Computed values

With r²SCAN, we obtain for a neutral Ru_{Al} center in ZrRuAl (space group Cmcm) (supercell of 36 atoms) a density of states within about 0.4 eV of the Fermi energy of 0.599 states/eV per atom.
Calculations on Zr2CoS4 (space group Cm) with r²SCAN yield a net magnetization of 0.14 μB per atom.
Calculations on a half-Heusler lithium magnesium nitride(110) slab (7.0 Å thick layer) with GW (G0W0 from r2SCAN) yield a theoretical min. direct gap of 2.898 eV. In experiments on bulk LiMgN (alloy, Fm-3m), the band gap is 3.3 eV.
Calculations on Sc2ZrTaNi8Ga4 (space group Imm2) with PET-OMat-S (machine-learned potential) yield an isotropic shear modulus μ (Hill approximation) of 61.28 GPa, a VRH Young's modulus of 160.9 GPa, a highest Γ-point phonon frequency of the simulation cell of 271.6 cm^-1, a mixing enthalpy with respect to P-6m2 ScZrNi4Ga2 and P-6m2 ScTaNi4Ga2 of 0.587 meV per atom, a ν (Hill average) of 0.313 and a v_L (polycrystal) of 5.296 km s⁻¹.
With r²SCAN, we obtain for a neutral Ta_{Mg} center in Mg3TiTa3N8 (space group R-3m) (supercell of 30 atoms) (remark: doubtful: the average over energy may be far from the value at the Fermi level itself, and can even change the other way) a density of states within about 0.4 eV of the Fermi energy of 0.209 states/eV per atom.
With r²SCAN, we obtain for a CoAgAl2(11-20) slab (space group P-3m1) (8.5 Å thick layer) a specific surface energy of 1.46 J/m2.
Calculations on a neutral Li_{i} center in RbNaPtAs2 (space group C2/c) (supercell of 30 atoms) with r²SCAN yield a maximum host-atom displacement of 0.854 Å.
Calculations on a Zn_{Ga} center (site 3 of 3) in ScRh6Ga5 (space group C2/m) (1 out of 15) with PET-OMat-S (machine-learned potential) yield an energy of substitution of 0.03 eV.